We ran DFT-PBE on tetragonal Ge1 Ni2 Si2 [I4/mmm, no. 139] and found that its calculated band gap is 0.00 eV.

When monoclinic Hf1 O8 Si1 Ti2 [C2/m, no. 12] (-2% biaxial strain in the (001) plane) is calculated with DFT-PBE, the longest distance from Si to its first shell of neighbours is 1.922 Å and the strain normal to the (001) plane is 2.164 %.

We ran TASK on rhombohedral Cd1 Mg1 S2 [R-3m, no. 166] (+1.5% biaxial strain in the (0001) plane, other dimensions held) and found that its mean electron effective mass is 0.35 m_e.

We ran Tersoff (force field) on wurtzite gallium monoarsenide (-0.8% uniaxial strain along [1-100]) (remark: without LO-TO splitting) and found that its highest zone-center phonon frequency is 351 cm-1. Measurements on GaAs (P63mc) find a highest zone-centre phonon of 267 cm⁻¹ (nanostructure, Raman scattering at room temperature).

When orthorhombic Al1 Cu1 Ir1 [Pmmm, no. 47] is calculated with DFT-PBE, the bulk modulus is 145 GPa.

When tetragonal Cu2 Ni1 Ru1 [P4/mmm, no. 123] is calculated with LAK, the density of states within about 0.2 eV of the Fermi level is 0.827 states/eV per atom, the mean Fermi velocity is 2.994 10⁵ m/s, the spin polarisation near the Fermi level is -64.11 % and the largest spin moment on one atom is 1.831 μB.

We ran SevenNet-l3i5 (machine-learned potential) on tetragonal Al3 Ga2 In2 P7 [I-4m2, no. 119] and found that its formation energy is -0.46 eV/atom.

When AgSe2NbO7 [Cmcm] is calculated with MACE-MPA-0+D3(BJ) (machine-learned potential), the volume is 14.3 Å³/atom. Measurements on it find a volume of 14.10 Å³/atom (293 K, diffraction).

When trigonal B1 Ga2 In1 N4 [P3m1, no. 156] (at 8 GPa) is calculated with DFT-r2SCAN, the mean electron effective mass is 0.22 m_e.

We ran DFT-PBEsol on a sheet of WSSe (-2% biaxial strain in its plane) (remark: without LO-TO splitting) and found that its highest zone-center phonon frequency is 427 cm-1.

When TlGaSeTe [R3m] is calculated with MACE-MPA-0+D3(BJ) (machine-learned potential), the lowest optical phonon at the zone centre (negative if imaginary) is 36.71 cm⁻¹.

We ran r2SCAN+rVV10 on trigonal Mg1 S1 Se1 Zn1 [P3m1, no. 156] (remark: doubtful: it includes the strain energy of another functional's geometry) and found that its formation energy is -1.22 eV/atom.

We ran PET-MAD-S 1.6+D3(BJ) (machine-learned potential) on rhombohedral indium gallium zinc oxide [R3m, no. 160] (+2.4% uniaxial strain along [11-20]) and found that its volume is 11.6 Å³/atom.

We ran DFT (LDA) on monoclinic manganous chloride [C2/m, no. 12] (remark: doubtful: it includes the strain energy of another functional's geometry) and found that its formation energy is -0.99 eV/atom. As measured, MnCl2 (R-3m) has a formation enthalpy of -482 kJ/mol (298 K).

We ran PW91 on trigonal Hf2 S5 Se3 W2 [P3m1, no. 156] (on the lattice of W2Mo2S5Se3) and found that its density of states within about 0.4 eV of the Fermi level is 0.374 states/eV per atom.

We ran AM05 on orthorhombic O6 Si2 Ti1 [C222, no. 21] (on the lattice of SnSi2O6) and found that its calculated band gap is 3.86 eV.

When trigonal Ta1 Ti2 [P3m1, no. 156] is calculated with optB88-vdW, the formation energy is 0.07 eV/atom.

When LuIn2Ga [P4/mmm] (-0.8% uniaxial strain along [100]) is calculated with SevenNet-0 (machine-learned potential), the volume is 22.7 Å³/atom.

When monoclinic Cd3 S4 Zn1 [Cm, no. 8] (+1% uniaxial strain along [001]) is calculated with HSE06@PBE, the calculated smallest direct gap is 2.266 eV.

We ran DFT-PBEsol on rhombohedral As1 Bi1 Fe2 O6 [R3, no. 146] (spins ferromagnetic) and found that its lattice constant a is 5.406 Å, its lattice constant c is 13.87 Å, its density is 6.978 g/cm³ and its mean distance to the nearest neighbour is 1.916 Å.

We ran GLLB-SC on rutile hafnium(IV) oxide (+3% uniaxial strain along [110], other dimensions held) and found that its calculated band gap is 6.86 eV. Experimentally, unstrained HfO2 (monoclinic, P21/c) has a band gap of 5.7 eV.

When monoclinic Ni1 Pd4 Pt1 Si3 [Pm, no. 6] is calculated with SevenNet-0 (machine-learned potential) (remark: doubtful: it relaxed to a cell whose proportions differ from the given one's by over 8%; without LO-TO splitting), the highest zone-center phonon frequency is 355 cm-1.

When a two-dimensional crystal of Ga1 In1 S1 Se1 (-1.5% biaxial strain in its plane) is calculated with SevenNet-0 (machine-learned potential), the energy relative to the unstrained cell is 3.348 meV/atom and the mean in-plane stress, positive in tension is -1.161 N/m.

When LiNbO3-type ZnTiO3 [R3c] is calculated with DFT-PBE, the volume is 10.6 Å³/atom.